Simulation summary

Q: What does r2SCANh give for columbite Nb2CoO6?
A: The average volume per atom is 11.3 Å³ per atom.
In experiments on it, the volume is 11.32 Å³/atom (diffraction).

Q: What does revPBE+D3 give for rock-salt LiF?
A: The average volume per atom is 8.0 Å³ per atom.
When it is measured, the volume is 8.17 Å³/atom (diffraction).

Q: What does PBE+U give for rock-salt VO [Fm-3m]?
A: The average volume per atom is 10.4 Å³ per atom.
As measured, it has a volume of 8.74 Å³/atom (diffraction).

Task: estimate the r²SCAN result for BaGa4Se7 [Pc].
Answer: average volume per atom 26.9 Å³ per atom
As measured, BaGa4Se7 (Pc) has a volume of 26.01 Å³/atom (93 K, diffraction).